Computed values

## alpha-germanium monoselenide (space group Pnma), 2D sheet, 2L
rSCAN results
theoretical E_gap: 1.21 eV
measured: GeSe (Pnma): band gap = 1.26 eV (nanostructure, 4 layers, diffuse reflectance)

## bismuth(III) telluride (space group R-3m), 2D sheet, 1 monolayer
DFT-LDA results
theoretical E_gap: 0.94 eV
measured: Bi2Te3 (rhombohedral tetradymite, R-3m): band gap = 0.14 eV (film, 10 layers, 300 K, ARPES)

## In3GaSe3S (space group Pm), 2D sheet, 2L
PBEsol+D3(BJ) results
theoretical E_gap: 1.04 eV

## Ge3ZnO4 (space group Pmm2)
rev-vdW-DF2 results
theoretical E_gap: 0.99 eV